DFT results

BaCdO2 in R-3m / PBEsol / volume per atom: 16 Å³ per atom; vs experiment: BaCdO2 (Pnma): volume 16.86 Å³/atom (diffraction)
S4Se4Sn3Ta in P3m1 / r²SCAN+D3(BJ) / volume per atom: 25 Å³ per atom
BaIn3LaZn in P3m1 / PBEsol / volume per atom: 29 Å³ per atom
CsKLi2ZrSe4 in P2 / PBEsol / volume per atom: 30 Å³ per atom
ordered MgSe0.5Te0.5 in R3m, (0001) in-plane biaxial strain of -3.6% / vdW-DF-cx / volume per atom: 29 Å³ per atom
Ge2RuV5 in P-4m2 / r2SCAN / volume per atom: 13 Å³ per atom
C6HfNb3Si2 in P3m1 / HSE06 / volume per atom: 13 Å³ per atom
B2 CoHf in Pm-3m / optPBE-vdW (remark: not the ground state) / volume per atom: 16 Å³ per atom; vs experiment: volume 15.84 Å³/atom (diffraction)
AsMo in P-6m2, uniaxially strained by -2% along [0001] / r2SCAN / volume per atom: 16 Å³ per atom
AlCu4Rh in P4/mmm / BEEF-vdW / volume per atom: 13 Å³ per atom
rock salt CNb, (110) in-plane biaxial strain of +1% / PET-OMAD-S (machine-learned potential) / volume per atom: 11 Å³ per atom; vs experiment: unstrained CNb (Fm-3m): volume 11.16 Å³/atom (diffraction)
Br2GaI in P63/mmc / MACE-MPA-0 (machine-learned potential) (remark: doubtful: it relaxed to a cell whose proportions differ from the given one's by over 8%) / volume per atom: 48 Å³ per atom
ordered Cd0.4Zn0.6S0.4Se0.6 in Imm2, (001) in-plane biaxial strain of +1% / r2SCAN / volume per atom: 24 Å³ per atom
AlB2-type B2Sc in P6/mmm / r2SCAN / volume per atom: 10 Å³ per atom; vs experiment: volume 10.08 Å³/atom (diffraction)
GaSiO3 in P-31m / r2SCAN / volume per atom: 11 Å³ per atom
Fr2H4PdPt in Amm2 / r²SCAN-L / volume per atom: 23 Å³ per atom